Simulation summary

Task: estimate the PBEsol result for Zr3CN2 (space group C2/m) (C2/m ordered phase, 44% dissimilar pairs).
Answer: N(E) within ~0.4 eV of E_F 0.280 states/eV per atom

Q: What does PBE+D3(BJ) give for ordered Hf0.5Zr0.5STe0.5Se0.5 (space group Pm)?
A: The a-axis lattice constant is 6.408 Å, the lattice constant b is 3.713 Å, the c is 12.43 Å, the ρ is 6.074 g/cm³, the average nearest-neighbor distance is 2.614 Å and the conventional unit cell angle β is 91.89 °.

Q: What does GLLB-SC give for spinel CdAl2O4 (space group Fd-3m) (+1.6% uniaxial strain along [001])?
A: The effective mass of electrons is 0.37 m_e.

Task: estimate the r2SCAN result for ordered ZnSe0.5Te0.5 (space group P3m1).
Answer: calculated lowest direct band-gap energy E_dir 1.003 eV
In experiments on ZnSe0.5Te0.5 (alloy, F-43m), the band gap is 2.3 eV.

Task: estimate the PBE result for Y4Pd4GaBi (space group P4/m) (remark: doubtful).
Answer: N(E) within ~0.2 eV of E_F 0.579 states/eV per atom

Q: What does PET-OMat-S (machine-learned potential) give for ZrTiVN3 (space group P3m1)?
A: The G_VRH is 126.6 GPa, the E_VRH is 323.9 GPa, the stiffness matrix element C11 is 382.9 GPa, the stiffness matrix element C12 is 137.6 GPa, the stiffness matrix element C13 is 195.1 GPa and the stiffness matrix element C33 is 389.6 GPa.

Q: What does rev-vdW-DF2 give for ordered Si0.5Ge2.5C (space group P3m1)?
A: The mean atomic volume is 16.8 Å3/atom.

Q: What does PW91 give for ordered PtSi0.25Ge0.75 (space group Pm) (ε_biax = +1% in the (010) plane, all other strains zero)?
A: The N(E) within ~0.2 eV of E_F is 0.251 states/eV per atom.

Task: estimate the PBE result for CoAu2Cu3 (space group P2/m).
Answer: a-axis lattice constant 4.609 Å, lattice constant b 2.727 Å, c 6.734 Å, ρ 12.78 g/cm³, average nearest-neighbor distance 2.610 Å and conventional unit cell angle β 99.00 °

Task: estimate the r²SCAN+D3(BJ) result for moissanite-6H (SiC) (input structure: variant 2 in space group P63mc).
Answer: energy relative to the P63mc (form 1) phase -0.21 meV per atom

Q: What does PBE+D3(BJ) give for La2Cl3I3 (space group Amm2)?
A: The heat of formation is -2.20 eV atom⁻¹.

Task: estimate the GW (G₀W₀@LDA) result for Li2SnN2 (space group P-3m1) (uniaxially strained by +1% along [0001]).
Answer: calculated lowest direct band-gap energy E_dir 3.276 eV

Q: What does r2SCAN give for ordered MgHf0.5Ti0.5O3 (space group P4/mmm)?
A: The calculated lowest direct band-gap energy E_dir is 1.736 eV.

Q: What does LDA give for Ta (space group I4/mmm)?
A: The N(E) within ~0.4 eV of E_F is 1.106 states/eV per atom.

Task: estimate the r²SCAN+rVV10 result for ordered GeTe0.5Se0.5 (space group P4/mmm).
Answer: mean atomic volume 24.2 Å3/atom

Q: What does r²SCAN+D3(BJ) give for Mo3ReS6Se2 (space group Cm)?
A: The a-axis lattice constant is 25.67 Å, the lattice constant b is 3.193 Å, the c is 5.537 Å, the ρ is 6.175 g/cm³, the average nearest-neighbor distance is 2.409 Å and the conventional unit cell angle β is 102.4 °.

Q: What does PBE give for ordered NaI0.75Cl0.25 (space group Pm-3m)?
A: The stiffness matrix element C44 is 7.71 GPa, the Poisson's ratio ν_H in the Hill approximation is 0.266, the longitudinal acoustic velocity (polycrystalline average) is 2.949 km/s, the polycrystalline shear wave velocity is 1.666 km/s and the θ_D from the mean sound velocity is 173.2 K.

Task: estimate the PBEsol result for Mn3NiN (space group P4/mmm).
Answer: total magnetic moment per atom 0.91 μB/atom

Q: What does PBEsol give for a free-standing 2D crystal of BiSbSe2Te (remark: without LO-TO splitting)?
A: The highest Γ-point phonon frequency is 189 cm-1.

Task: estimate the PBEsol result for PtPd2Cd (space group C2/m).
Answer: N(E) within ~0.2 eV of E_F 0.871 states/eV per atom and avg. Fermi velocity v_F 3.276 10⁵ m/s

Task: estimate the PET-OMAD-S (machine-learned potential) result for Zr2TlC MAX phase (+1.5% isotropic strain within the (11-20) plane).
Answer: mean atomic volume 18.4 Å3/atom

Q: What does r2SCAN give for ZrO2 (space group Pca21) (remark: doubtful: it includes the strain energy of another functional's geometry)?
A: The E − E_fluorite is -38.86 meV per atom.

Q: What does PW91 give for CoSi (space group P63/mmc) (started as NiAs type)?
A: The N(E) within ~0.2 eV of E_F is 0.491 states/eV per atom and the avg. Fermi velocity v_F is 5.443 10⁵ m/s.

Task: estimate the PBE result for tetragonal WO3 (space group P4/nmm).
Answer: calculated energy band gap 0.60 eV
As measured, WO3 (P21/c) has a band gap of 2.68 eV (bulk).

Q: What does PBE give for TiNiGe2Si2 (space group F222)?
A: The N(E) within ~0.2 eV of E_F is 0.610 states/eV per atom.

Task: estimate the PBEsol result for TaC (space group P-62m).
Answer: N(E) within ~0.2 eV of E_F 0.595 states/eV per atom

Task: estimate the PBEsol result for Sr2CaTi3O9 (space group P4/mmm).
Answer: effective mass of electrons 0.53 m_e

Task: estimate the GFN1-xTB (tight binding) result for TiSi4C5 (space group R3m).
Answer: mean atomic volume 11.3 Å3/atom

Task: estimate the PBEsol result for Al3NSb2 (space group P3m1).
Answer: ρ 4.184 g/cm³, average nearest-neighbor distance 2.272 Å, a-axis lattice constant 4.055 Å, c 18.87 Å and mean bond length between the N site and its 4 nearest neighbours 2.164 Å

Q: What does SevenNet-l3i5 (machine-learned potential) give for TaW6 (space group Fmmm) (-2% isotropic strain within the (010) plane)?
A: The mean atomic volume is 16.2 Å3/atom.

Task: estimate the SevenNet-l3i5 (machine-learned potential) result for KLaPdO3 (space group C2/m) (-1.6% isotropic strain within the (010) plane).
Answer: mean atomic volume 16.2 Å3/atom
In experiments on unstrained KLaPdO3 (C2/m), the volume is 15.97 Å³/atom (294 K, diffraction).

Q: What does r²SCAN+D3(BJ) give for Ga5AlN6 (space group R3)?
A: The hole effective mass (harmonic mean over directions) is 0.497 m_e.